r2SCAN gives CrNbO4 in I-4m2 (+2% biaxial strain in the (001) plane) a volume of 12.2 Å^3/atom.
PBE gives rhombohedral GaBAsSb in R3m a volume of 21.1 Å^3/atom.
EAM (force field) predicts that Ni2AuAg in P2/m has a volume of 14.4 Å^3/atom.
PBE+D3(BJ) gives monoclinic ordered WS₁.₂₅Se₀.₇₅ in Pm (ordering with Pm symmetry, 25% of pairs unlike) a volume of 18.3 Å^3/atom.
PBE predicts that orthorhombic Ti₂LaKO₆ in Amm2 has a volume of 12.3 Å^3/atom.
PBEsol gives monoclinic CoPtGeSi in Pm a volume of 13.7 Å^3/atom.
CHGNet 0.3.0 (machine-learned potential) gives orthorhombic Pb₃SnS₄ in Cmmm a volume of 26.6 Å^3/atom.
PET-OMat-S (machine-learned potential) predicts that cubic BeCo₂Ti in Fm3̄m (biaxial ε∥ = +1.5%, (110) plane) has a volume of 11.1 Å^3/atom.
PBEsol gives trigonal NiCoSe₂ in P3̄m1 (biaxial ε∥ = +1%, (0001) plane) a volume of 14.5 Å^3/atom.
MACE-MPA-0 (machine-learned potential) gives rhombohedral RuTiO₃ in R3c (+2% axial strain in the [0001] direction) a volume of 10.4 Å^3/atom.
PBEsol+D3(BJ) gives LiNO3 in R-3c (-0.5% uniaxial strain along [11-20]) a volume of 9.2 Å^3/atom.
SevenNet-0 (machine-learned potential) predicts that LiBaBi in P-62m (-1% uniaxial strain along [0001]) has a volume of 35.3 Å^3/atom.
MACE-MPA-0 (machine-learned potential) gives monoclinic ordered Mg₀.₅Zn₀.₅O in Cm a volume of 12.3 Å^3/atom.
PET-MAD-S 1.6 (machine-learned potential) predicts that ZrSi5N8 in Pm has a volume of 11.5 Å^3/atom.
As measured, unstrained Nb2O5 (C2/c) has a volume of 11.91 Å³/atom (diffraction). PBE gives monoclinic Nb₂O₅ in P2/m (-2% axial strain in the [010] direction) a volume of 14.1 Å^3/atom.
r2SCAN+rVV10 predicts that trigonal TiSnTe₄ in P3̄m1 (under 6 GPa pressure) has a volume of 26.4 Å^3/atom.